DFT results

LDA predicts that a sheet of PbSnSe3 (P3m1) (1 layer) has a calculated band gap of 0.0 eV. HSE06@PBE predicts that the (11-20) wurtzite zinc telluride surface (8.5 Å film) has a calculated band gap of 3.0 eV. Experimentally, ZnTe (P63mc) has an optical gap of 3.13 eV (nanostructure, 1.5 nm, (11-20) face, UV-Vis absorption). PBE0@PBE predicts that a two-dimensional crystal of Al₃GaTe₂Se₂ has a calculated band gap of 2.9 eV. WC gives the (11-20) surface of MnCo (P-6m2) (8.5 Å film) (remark: doubtful) a calculated band gap of 0.0 eV.